DFT results

YAl3N4 [#65], (001) in-plane biaxial strain of +3%, no out-of-plane cell relaxation
functional: PBE0@PBE
calculated smallest direct gap: 3.713 eV

Na2GeO3 [Cmc21]
functional: HSE06@PBE
calculated smallest direct gap: 5.143 eV

NaYbSe2 [#166]
functional: HSE06
remark: 4f levels left out
calculated smallest direct gap: 3.933 eV

Li3PS4 [#121], (110) in-plane biaxial strain of +1.5%, no out-of-plane cell relaxation
functional: PBE+D3(BJ)
calculated smallest direct gap: 2.751 eV

InGaP2 [#156], -1.6% (0001) biaxial strain
functional: GW (G₀W₀@PBE)
calculated smallest direct gap: 1.420 eV
experimental value: unstrained InGaP2 (alloy, F-43m): band gap 1.9 eV (295 K)

Na5H7Se4O18 [P-1], -1.2% biaxial strain in the (010) plane
functional: HSE06@PBE
calculated smallest direct gap: 5.653 eV

MgZn5S6 [#8], under uniaxial strain of +3% in the [001] direction, other dimensions fixed
functional: HSE06@PBE
calculated smallest direct gap: 3.121 eV

Ge2SbAsTe5 [#156]
functional: PBE
remark: doubtful: the gap is so narrow that the bands may be crossed or inverted
calculated smallest direct gap: 0.240 eV